Formula; Space group; Case; Functional; Result; lab value
Sc₂ZrGaN; P4/mmm, #123; -; DFT (r2SCAN); "a-axis length 4.354 angstrom; c-axis lattice parameter 4.446 angstrom"; -
GeS₂; Fdd2, #43; -; DFT (PBEsol); "a-axis length 10.99 angstrom; b-axis lattice constant 22.55 angstrom; c-axis lattice parameter 7.986 angstrom"; a = 11.66, b = 22.34, c = 6.86 Å (diffraction, on the paper's own axes)
spinel MgSc₂Se₄; -; -; DFT (r2SCAN); "a-axis length 11.18 angstrom; mass density 4.092 g/cm^3; mean nearest-neighbour distance 2.606 angstrom; avg. distance from Mg to its 4 NNs 2.563 angstrom"; a = 11.118 Å (spinel)
CdInAsS; R3m, #160; zinc replacing cadmium, 1 in 7; DFT (r2SCAN); "a-axis length 4.230 angstrom; c-axis lattice parameter 20.59 angstrom; average distance from the impurity site to the 4 nearest atoms 2.431 angstrom; volumetric strain based on volume per atom -1.608 %"; -
MoCu₃Se₄; P-43m, #215; sulfur replacing selenium, 1 in 16; DFT (r2SCAN); "a-axis length 5.595 angstrom; average distance from the impurity site to the 4 nearest atoms 2.298 angstrom; volumetric strain based on volume per atom -0.576 %"; -
wurtzite-derived beta-CuGaO₂; -; indium replacing gallium, 6.25% In; DFT (r2SCAN); "a-axis length 5.382 angstrom; b-axis lattice constant 6.495 angstrom; c-axis lattice parameter 5.444 angstrom; average distance from the impurity site to the 4 nearest atoms 2.080 angstrom; volumetric strain based on volume per atom 1.087 %"; -
Ru₃PtPd₂Si₃; Pm, #6; lead replacing platinum, 1 in 4; DFT (r2SCAN); "a-axis length 6.167 angstrom; b-axis lattice constant 3.736 angstrom; c-axis lattice parameter 6.137 angstrom; average distance from the impurity site to the 12 nearest atoms 2.860 angstrom; volumetric strain based on volume per atom 2.849 %"; -
HP-clinoenstatite MgSiO₃; -; bismuth replacing silicon, 1 in 8; hybrid DFT (HSE06); "a-axis length 9.624 angstrom; b-axis lattice constant 8.974 angstrom; c-axis lattice parameter 5.167 angstrom; average distance from the impurity site to the 4 nearest atoms 2.078 angstrom; volumetric strain based on volume per atom 5.956 %"; -